Compound  Symmetry  Case  Theory  Result  lab value
orthorhombic silver copper sulfide  Pnma, No. 62  (100) facet, 15.9 Å film  BLYP+D3  calculated band gap 0.41 eV  bulk AgCuS (room-temperature orthorhombic (beta), Cmc21): band gap 1.25 eV (powder, 300 K, diffuse reflectance)
WRu2Si  -  slab model of the (110) surface, about 8 Å thick (on the ordered crystal's own axes)  HISS  calculated band gap 0.00 eV  -
Ca3RhZn3  P-1  Zr substituting for Ca (8-fold site), 1 in 12  hybrid DFT (HSE06)  substitution energy 0.09 eV  -
orthorhombic AgCuIn2Bi2  F222, No. 22  neutral vacant silver site, 36-atom cell  BEEF-vdW  density of states within about 0.4 eV of the Fermi level 0.409 states/eV per atom  -
TlPb5Sn2S4Se4  P-1  far pair  DFT (r2SCAN)  lattice constant a 9.496 Å; lattice constant b 9.486 Å; lattice constant c 11.37 Å; shortest distance between the two Tl atoms 7.308 Å  -
tetragonal KNaGdTaO5  P4/nmm, No. 129  (100) facet, 11.3 Å film  HISS  ionization potential 5.51 eV  -
rhombohedral Ba2AuP  R-3m, No. 166  -  MACE-MPA-0 (machine-learned potential)  elastic constant C44 11.88 GPa; Poisson's ratio (Hill average) 0.329; longitudinal speed of sound in a polycrystal 2.542 km/s; transverse speed of sound in a polycrystal 1.282 km/s; elastic Debye temperature 127.8 K  -
hexagonal Ti4C3S  P63/mmc, No. 194  -  GFN1-xTB (tight binding)  elastic constant C44 95.56 GPa; Poisson's ratio (Hill average) 0.287  -